Simulation summary

compound & space group & system & functional & volume per atom [Å3/atom] & experiment \\
\hline
Ge10SiC & Cm & at 4 GPa & PBEsol & 19.5 & - \\
Zn7Se5Te2 & R3m & - & PBEsol & 23.9 & - \\
trigonal Bi$_{2}$LaLi$_{2}$Na & P$\bar{3}$m1 & - & r²SCAN & 26.1 & - \\
2H-TaS$_{2}$ & P6$_{3}$/mmc & +2.4% uniaxial strain along [1-100] & r²SCAN+rVV10 & 19.6 & unstrained TaS2 (P63/mmc): volume = 19.18 Å³/atom (diffraction) \\
TiTcPdAl & F-43m & - & MS2 & 14.3 & - \\
tetragonal MgAu$_{3}$ & I4/mmm & -1% uniaxial strain along [001] & MACE-MPA-0 (machine-learned potential) & 17.8 & unstrained MgAu3 (Cmcm): volume = 16.92 Å³/atom (diffraction) \\
MnCo2Cu4Pt & Fmm2 & - & MACE-MPA-0 (machine-learned potential) & 12.6 & - \\
tetragonal Sr$_{2}$Cs$_{2}$PAs & P4mm & -2.25% biaxial strain in the (001) plane & PBEsol & 37.6 & - \\
monoclinic AuCl$_{3}$ & P2$_{1}$/c & +2% biaxial strain in the (001) plane & rev-vdW-DF2 & 26.3 & unstrained AuCl3 (P21/c): volume = 26.81 Å³/atom (diffraction) \\
rhombohedral Hf$_{2}$Cr$_{2}$C$_{3}$ & R3m & +2% biaxial strain in the (10-10) plane & PET-OMat-S (machine-learned potential) & 11.9 & - \\
hexagonal ZrGe$_{2}$ & P6/mmm & - & r²SCAN & 19.0 & ZrGe2 (Cmcm): volume = 17.78 Å³/atom (diffraction) \\
orthorhombic PdV$_{2}$ & Cmmm & - & PBEsol & 13.5 & - \\
monoclinic CdAu$_{6}$Mn & C2/m & - & PBEsol & 16.9 & - \\
orthorhombic PbMgS$_{2}$ & Pmc2$_{1}$ & - & vdW-DF3-opt1 & 26.9 & - \\
AlGa3O6 & R3 & +3% biaxial strain in the (0001) plane & CHGNet 0.3.0 (machine-learned potential) & 10.0 & - \\
monoclinic HgZnCu$_{4}$Ge$_{2}$S$_{2}$Se$_{6}$ & Cm & +3% biaxial strain in the (001) plane & SevenNet-l3i5+D3(BJ) (machine-learned potential) & 22.0 & - \\
NaBiCl6 & R-3m & - & HSE06 & 34.4 & - \\
orthorhombic SnMoS$_{4}$ & Pmmn & - & LDA & 19.3 & - \\
tetragonal GaZn$_{2}$LiS$_{4}$ & I$\bar{4}$2m & -0.8% biaxial strain in the (100) plane & r²SCAN & 19.5 & - \\
monoclinic C$_{18}$H$_{8}$N$_{4}$O$_{2}$ & C2/m & - & r²SCAN+D3(BJ) & 9.6 & volume = 10.04 Å³/atom (296 K, diffraction) \\
rhombohedral Ga$_{2}$Ru$_{3}$Nb$_{3}$ & R3m & - & r²SCAN+SOC & 15.3 & - \\
Al5N3As2 & I4/mmm & - & PBEsol & 13.0 & - \\
Pb3SnS4 & P-1 & C2/m order with 42% unlike pairs & SOGGA & 24.7 & - \\
monoclinic NbTaY$_{2}$N$_{4}$O$_{2}$ & Pm & - & PBEsol & 12.8 & - \\